DFT results

Co₂PdNiGe₄ (Pm) by GGA-PBEsol => atomic volume 14 Å³ per atom
PbSrZr₂O₆ (Pmm2) by GGA-PBE => G_Hill 51.64 GPa, polycrystalline Young's modulus (Hill) 135.2 GPa, Voigt-Reuss-Hill Poisson ratio ν_VRH 0.309, longitudinal wave velocity of the polycrystalline aggregate 5.394 km s⁻¹, transverse acoustic velocity v_T in polycrystalline form 2.835 km s⁻¹
GeSi₅C₆ (P3m1), in the SnSi₅C₆ lattice by HSE06@PBE => computed direct band gap 4.085 eV
argutite (GeO₂), at a pressure of 5 GPa by r2SCANh => computed direct band gap 3.565 eV; vs measured: GeO2 (rutile, P42/mnm) at ambient pressure: band gap = 4.68 eV (10 K, optical absorption)
delafossite ScCuO₂ (R3̄m) by GGA-PBEsol => computed direct band gap 2.208 eV; vs measured: optical gap = 3.88 eV (3-layer polytype, powder, UV-vis absorption spectra)
TiO₂ (Pnma) by PBEsol0 => computed energy band gap 5.3 eV; vs measured: TiO2 (anatase, I41/amd): band gap = 3.2 eV (bulk value)
Sr₃YSi₈ (R32) by GGA-PBE => atomic volume 23 Å³ per atom
Na₂SnCAsO₇ (P2₁/m) by DFT-LDA => average DOS within approximately ±0.4 eV of the Fermi level 0.152 states/eV per atom
Cu₂In (Amm2) by GGA-PBE => E_f 0.1 eV per atom; vs measured: Cu2In (η, P63/mmc): formation enthalpy = -24 kJ/mol
Hf2ZrTiO8 (Cmmm), +2.4% biaxial strain in the (010) plane by GGA-PBEsol => unit-cell parameter a 6.899 Å, length of lattice vector b 6.670 Å, c-axis length 6.454 Å, calculated density 6.979 g/cm3, nearest-neighbor distance averaged over all atoms 2.032 Å, shortest bond length from Zr to its first coordination sphere 2.062 Å
AsAl₃B₂N₆ (P3m1), at a pressure of 1.5 GPa by rev-vdW-DF2 => (V − V_0)/V_0 -0.963 %
ZrSSe (C2/m), +0.75% axial strain in the [010] direction by PBE+D3(BJ) => d_max from Se to its first coordination shell 2.703 Å, mean transverse strain ε_trans -0.132 %
GeSi₂O₆ (C222), biaxial ε_∥ = +0.75%, (001) plane by PBE+D3(BJ) => atomic volume 15 Å³ per atom
vacancy-ordered double perovskite Cs₂SnCl₆, biaxial ε_∥ = +1.2%, (001) plane by vdW-DF-cx => effective mass of electrons 0.55 m₀
ZnSiO₃ (Ibam), -0.75% axial strain in the [100] direction by GGA-PBEsol => atomic volume 14 Å³ per atom; vs measured: unstrained ZnSiO3 (C2/c): volume = 11.05 Å³/atom (diffraction)
Cu₂CdSnO₄ (C2/m), biaxial ε_∥ = -2.4%, (100) plane by SevenNet-0+D3(BJ) (machine-learned potential) => atomic volume 14 Å³ per atom
Ta6C5 (C2/m) by r²SCAN => average DOS within approximately ±0.4 eV of the Fermi level 0.307 states/eV per atom
W₃CP₂ (R32) by r²SCAN => average DOS within approximately ±0.2 eV of the Fermi level 0.396 states/eV per atom, G_Hill 156.7 GPa, polycrystalline Young's modulus (Hill) 397.8 GPa, single-crystal elastic constant C11 439.2 GPa, single-crystal elastic constant C12 178.7 GPa, single-crystal elastic constant C13 203.7 GPa
Mo₂Se₃Te (P3m1), biaxial ε_∥ = -0.5%, (0001) plane by PBE+D3(BJ) (remark: doubtful) => static dielectric constant ε_0 16
BiSbTe₃ (R3m), +1.5% shear deformation between [112̄0] and [11̄00] by DFT-LDA => energy relative to the unstrained structure 0.732 meV per atom, τ 0.483 GPa
CuAu-type InGaAs₂, at a pressure of 3 GPa by AM05 (remark: doubtful: the gap is so narrow that the bands may be crossed or inverted) => computed energy band gap 0.1 eV; vs measured: Ga0.5In0.5As (alloy, F-43m): band gap = 0.72 eV (polycrystal, 300 K, direct, n = 5e16 to 2.5e18 cm-3, photoconductivity)
Sr₂HfRuO₆ (P4/mmm), at a pressure of 2 GPa by SCAN (remark: doubtful) => magnetization M 0.0 Bohr magnetons per atom
Co₂Ge (Pnma), biaxial ε_∥ = -1%, (010) plane by GGA-PBEsol => atomic volume 11 Å³ per atom
NbSnS4 (P-6m2) by DFT-LDA => atomic volume 19 Å³ per atom
SnGePb4 (P3m1), at 1 GPa by r²SCAN => (V − V_0)/V_0 -2.709 %
AlBiFe2O6 (R3) by r2SCAN+rVV10 (remark: doubtful: it includes the strain energy of another functional's geometry) => E_f -1.9 eV per atom
TaNb₃O₈ (Pmmm), biaxial ε_∥ = +2%, (010) plane by GGA-PBE => unit-cell parameter a 2.974 Å, length of lattice vector b 6.958 Å, c-axis length 7.166 Å, calculated density 6.582 g/cm3, nearest-neighbor distance averaged over all atoms 2.052 Å, shortest bond length from O to its first coordination sphere 2.020 Å
SrTiNi₂P₂ (R3m) by GGA-PBEsol => E_f -0.8 eV per atom
Re₂MnO₆ (P4₂/mnm) by r²SCAN => maximum local spin moment 4.400 Bohr magnetons
BaRh₂Ge₂ (I4/mmm) by DFT-LDA => atomic volume 20 Å³ per atom
NaOH (P4/nmm) by GGA-PBE => atomic volume 15 Å³ per atom; vs measured: NaOH (P21/m): volume = 10.98 Å³/atom (diffraction)
PtPdFe₂ (C2/m) by GGA-PBE => average DOS within approximately ±0.2 eV of the Fermi level 0.798 states/eV per atom, Fermi velocity averaged over the Fermi surface 3.593 10⁵ m/s, DOS spin polarization near E_F -59.33 %, maximum local spin moment 2.901 Bohr magnetons